Calculated properties

## ZrBaO₃ (R3̄, no. 148)
DFT (r2SCAN) results
elastic stiffness c44: 37.70 GPa
Poisson's ratio (Hill): 0.325
speed of sound (longitudinal, polycrystalline): 5.412 km s⁻¹
vt (polycrystal): 2.758 km s⁻¹
θD^el: 362.2 K
experiment: ZrBaO3 (Pm-3m): Poisson's ratio = 0.237 (polycrystal, 96% dense, 298 K), Debye temperature = 544 K (from elastic constants, ultrasonic pulse echo)

## Al₅InAs₅Sb (Cm, no. 8), +1.6% [010] uniaxial strain, lateral dimensions fixed
hybrid DFT (HSE06) results
mean NN distance: 2.492 Å
shortest Al–neighbor distance in the first coordination shell: 2.431 Å
distance from Al to its farthest first-shell neighbor: 2.656 Å

## T′-La2CuO4 (I4/mmm), +1.6% biaxial strain in the (100) plane, other dimensions held
PBEsol+DMFT results
maximum long-time d-shell magnetic moment in the paramagnetic phase: 0.128 Bohr magnetons
largest instantaneous d-shell magnetic moment: 0.703 Bohr magnetons
quasiparticle mass enhancement: 1.328

## Co2Cu2Ni3 (Cm)
BEEF-vdW results
total magnetic moment per atom: 0.71 μ_B/atom

## ordered In₀.₅Al₀.₅Te (I4/mcm, no. 140)
DFT (r2SCAN) results
V/N: 31.3 Å³/atom

## famatinite Cu₃SbS₄ (I4̄2m, no. 121), +0.5% uniaxial strain parallel to [001]
PBEsol+D3 results
density of states N(E) averaged over approximately EF ± 0.2 eV: 0.208 states/eV per atom

## Fe6NO (R-3)
DFT (r2SCAN) results
density: 6.938 g/cm^3
mean NN distance: 1.961 Å
lattice parameter a: 4.764 Å
unit-cell parameter c: 13.34 Å
mean bond length between the Fe site and its 2 nearest neighbours: 1.984 Å

## Ni₃Zr₂Si₄ (P3̄m1, no. 164)
hybrid DFT (HSE06) results
computed band-gap energy: 0.00 eV

## BiSnCu (P4̄3m, no. 215)
DFT-PBEsol results
V/N: 23.7 Å³/atom

## MgScPt4Ga2 (Amm2)
DFT-PBEsol results
computed band-gap energy: 0.00 eV

## GaPt₄Mg₃ (P4/mmm, no. 123)
DFT (LDA) results
remark: doubtful: it includes the strain energy of another functional's geometry
enthalpy of formation: -0.81 eV/atom

## Cu₇Ag₂ (P3̄1m, no. 162), in the Ni₂Cu₇ lattice
DFT (r2SCAN) results
density of states N(E) averaged over approximately EF ± 0.2 eV: 0.246 states/eV per atom

## InAlMgSiO₆ (R3, no. 146)
hybrid DFT (HSE06) results
V/N: 9.6 Å³/atom

## WTiNb₂C₄ (P3m1, no. 156)
DFT (r2SCAN) results
density of states N(E) averaged over approximately EF ± 0.2 eV: 0.532 states/eV per atom

## BaCs₂ClI₃ (Immm, no. 71)
BEEF-vdW results
V/N: 58.7 Å³/atom

## FeGa6Ge2 (P-62m)
r²SCAN+SOC results
computed band-gap energy: 0.00 eV

## Ni₃Ti (Fm3̄m, no. 225)
AM05+SOC results
density of states N(E) averaged over approximately EF ± 0.2 eV: 0.855 states/eV per atom

## YbCs₂BrCl₃ (Cmcm, no. 63)
DD-RSH-CAM results
remark: 4f levels left out
computed band-gap energy: 7.83 eV

## H6InGaN2F6 (Cm), +2% biaxial strain in the (001) plane
DFT-PBEsol results
remark: doubtful
directionally averaged hole effective mass (harmonic mean): 4.352 m_e

## Ga2AlSb2As (C2221)
DFT-PBEsol results
V/N: 26.6 Å³/atom

## Al₂Mo₆C (I4/mmm, no. 139)
DFT (r2SCAN) results
computed band-gap energy: 0.00 eV

## Y₄SnS₇ (P3̄m1, no. 164), pressurized to 1 GPa
DFT (LDA) results
V/N: 23.2 Å³/atom

## TiNi (P31m, no. 157), +2% [0001] uniaxial strain, lateral dimensions fixed
PET-OMat-S (machine-learned potential) results
E_strained − E_unstrained: 2.871 meV atom⁻¹
σ_uniaxial (tensile > 0): 3.339 GPa

## orthorhombic WP, +3.6% [001]/[100] shear strain
SCAN+rVV10 results
density of states N(E) averaged over approximately EF ± 0.2 eV: 0.358 states/eV per atom